When TiSi2C3 in P3m1, #156 (-1% uniaxial strain along [0001]) is calculated with PBEsol, the V/N is 11.1 A^3/atom.
We ran LDA on AgInP2Se5S in P1 and found that its V/N is 23.2 A^3/atom.
We ran rVV10 on B20 RuSi and found that its V/N is 13.5 A^3/atom.
We ran r²SCAN on HfYB4 in Pmmm, #47 and found that its V/N is 10.9 A^3/atom.
We ran PBEsol on rock-salt CaTe in Fm-3m (-2.4% biaxial strain in the (001) plane) and found that its V/N is 30.0 A^3/atom. As measured, unstrained CaTe (Fm-3m) has a volume of 31.93 Å³/atom (diffraction).
We ran PET-MAD-S 1.6 (machine-learned potential) on ordered Sn0.5Ge1.5C in P3m1, #156 and found that its V/N is 16.8 A^3/atom.
When 9R-BaRuO3 in R-3m, #166 is calculated with HSE06, the V/N is 13.5 A^3/atom. Experimentally, BaRuO3 (R-3m) has a volume of 13.78 Å³/atom (diffraction).
When AgPtCu in P4/nmm, #129 is calculated with LDA, the V/N is 13.9 A^3/atom.
We ran PBEsol on MgTe in F-43m, #216 and found that its V/N is 33.3 A^3/atom. Experiment gives MgTe (P63mc) a volume of 33.00 Å³/atom (diffraction).
When TaMoAuPt in Pmmm, #47 is calculated with r2SCAN+rVV10, the V/N is 16.1 A^3/atom.
When Cs2Na2OAt2 in I4/mmm, #139 is calculated with r2SCAN+rVV10, the V/N is 35.8 A^3/atom.
When ZnHg3Se4 in Amm2 is calculated with r²SCAN, the V/N is 29.2 A^3/atom.
When Sn5Pb4Si in R3m is calculated with PBEsol+D3(BJ), the V/N is 34.5 A^3/atom.
When MnPtF6 in R-3, #148 (+2% uniaxial strain along [11-20]) is calculated with HSE06, the V/N is 14.5 A^3/atom. When unstrained MnPtF6 (R-3) is measured, the volume is 13.30 Å³/atom (diffraction).
When AlVO4 in F-43m, #216 (+1% biaxial strain in the (001) plane) is calculated with r²SCAN, the V/N is 21.0 A^3/atom.
When MnGaGe in P4/nmm, #129 (-0.8% uniaxial strain along [100]) is calculated with r²SCAN, the V/N is 15.7 A^3/atom.
When tetragonal KNbO3 is calculated with MACE-MPA-0 (machine-learned potential), the V/N is 13.7 A^3/atom. Experiment gives it a volume of 12.98 Å³/atom (diffraction).
We ran LDA on GaAl2N2P in P3m1, #156 and found that its V/N is 13.3 A^3/atom.
When Zn3Ge3P3Sb2As in Cm, #8 is calculated with MACE-MPA-0 (machine-learned potential), the V/N is 24.0 A^3/atom.
When Bi2Sn3Sb6 in R3m, #160 is calculated with SevenNet-l3i5 (machine-learned potential), the V/N is 31.9 A^3/atom.
We ran rev-vdW-DF2 on SrRh2Sn2 in Fmmm and found that its V/N is 23.5 A^3/atom.
We ran r²SCAN on CdHg2STe2 in P3m1, #156 and found that its V/N is 32.0 A^3/atom.
When face-centered tetragonal In is calculated with HSE06, the V/N is 26.6 A^3/atom. In experiments on it, the volume is 25.49 Å³/atom (diffraction).
We ran PBEsol on β-NaS (+1% biaxial strain in the (0001) plane) and found that its V/N is 21.9 A^3/atom. As measured, unstrained NaS (R-3m) has a volume of 26.23 Å³/atom (diffraction).